DFT results

CsZn4(BO3)3 [#13] by DFT-r2SCAN => cell volume per atom 13 Å³ per atom
Mn2PS6 [#162] by r2SCAN+rVV10 => cell volume per atom 18 Å³ per atom
Cu3ScO6 [#65] by DFT-r2SCAN => cell volume per atom 10 Å³ per atom
FeSO3 [#148] by r2SCAN+U => cell volume per atom 12 Å³ per atom; vs experiment: volume 12.26 Å³/atom (diffraction)
Ca3V2O3S4 [#173] by DFT-r2SCAN => cell volume per atom 18 Å³ per atom
Ba2ZrO4 [#55] by DFT-r2SCAN => cell volume per atom 17 Å³ per atom; vs experiment: Ba2ZrO4 (I4/mmm): volume 17.16 Å³/atom (diffraction)
CoCr2Se4 [#12] by DFT-r2SCAN => cell volume per atom 19 Å³ per atom
CaNi(SO4)2 [#12] by r2SCAN+U => cell volume per atom 12 Å³ per atom
CdZnTeSe [I212121] by r2SCAN+rVV10 => cell volume per atom 28 Å³ per atom
BeGaAlSe4 [#82] by DFT-r2SCAN => cell volume per atom 22 Å³ per atom
AgGa5Se4S4 [P-42m] by DFT-r2SCAN => cell volume per atom 24 Å³ per atom
NaMnVO4 [#62] by r2SCAN+U => cell volume per atom 12 Å³ per atom; vs experiment: volume 12.49 Å³/atom (293 K, diffraction)
Ag2CuF6 [P21/c] by DFT-r2SCAN => cell volume per atom 14 Å³ per atom
InTaO4 [#30] by DFT-r2SCAN => cell volume per atom 12 Å³ per atom; vs experiment: InTaO4 (P2/c): volume 11.98 Å³/atom (diffraction)
InGaSeS2 [#36] by r2SCAN+rVV10 => cell volume per atom 23 Å³ per atom
KScS2 [#166] by DFT-r2SCAN => cell volume per atom 23 Å³ per atom; vs experiment: volume 22.76 Å³/atom (292 K, diffraction)